Benchmark for NiPtSi (P-62m)

Band gap. Calculations give 0.00 eV with DFT-r2SCAN, 0.00 eV with DFT-PBEsol and 0.00 eV with DFT (LDA). In the lab it is 0 eV (metallic, no gap).